Calculated properties

## Sn2Ge3Te5 (space group R-3m)
PET-OMat-S (machine-learned potential) results
bulk modulus: 41 GPa

## carbon tet (space group I$\bar{4}$2m)
DD-r2SCANH+SOC results
calculated smallest direct gap: 8.796 eV
median energy of the optical transitions: 15.82 eV

## arsenious oxide (space group R3m), -2% [1$\bar{1}$00] uniaxial strain
PET-OMat-S+D3(BJ) (machine-learned potential) results
remark: doubtful: it relaxed to a cell whose proportions differ from the given one's by over 8%
volume: 17.9 Å³ per atom
experimental value: unstrained As2O3 (P21/c): volume 16.25 Å³/atom (100 K, diffraction)

## InBAs2 (space group R3m)
GGA-PBEsol results
volume: 20.4 Å³ per atom